Simulation summary

## Ga<sub>3</sub>YS<sub>6</sub> [R3]
r²SCAN results
volume per atom: 22.6 Å3/atom

## Al2O3 [Pna21]
HSE results
volume per atom: 8.9 Å3/atom
measured: volume = 8.97 Å³/atom (diffraction)

## Cu<sub>2</sub>ScLuSi<sub>2</sub> [P-6m2]
r²SCAN results
volume per atom: 16.3 Å3/atom

## Bi<sub>2</sub>PdK<sub>2</sub> [Cmcm]
r²SCAN+rVV10 results
volume per atom: 33.3 Å3/atom

## MoCrO<sub>4</sub> [P1]
r²SCAN+U results
volume per atom: 10.6 Å3/atom

## Ni<sub>2</sub>LuH<sub>6</sub> [Fm-3m]
r²SCAN results
volume per atom: 8.0 Å3/atom

## IrBa [Pnma]
r²SCAN results
volume per atom: 30.7 Å3/atom

## MoCs<sub>2</sub>Se<sub>4</sub> [Pnma]
r²SCAN+rVV10 results
volume per atom: 35.8 Å3/atom